Calculated properties

ordered Cs2CaCl2I0.5Br1.5 (space group Amm2), ε_[010] = +0.5%, uniaxial; RS-DDH; theoretical band gap 6.86 eV
CdTiO3 (space group Pnma); M06-2X; theoretical band gap 7.24 eV [lab value: band gap = 2.8 eV (powder, diffuse reflectance)]
ordered La2GeS0.5Se0.5 (space group Cmmm), at 2 GPa; MS-B86bl; theoretical band gap 0.00 eV
Zr3CrSe8 (space group P-3m1); hybrid DFT (HSE06); theoretical band gap 0.00 eV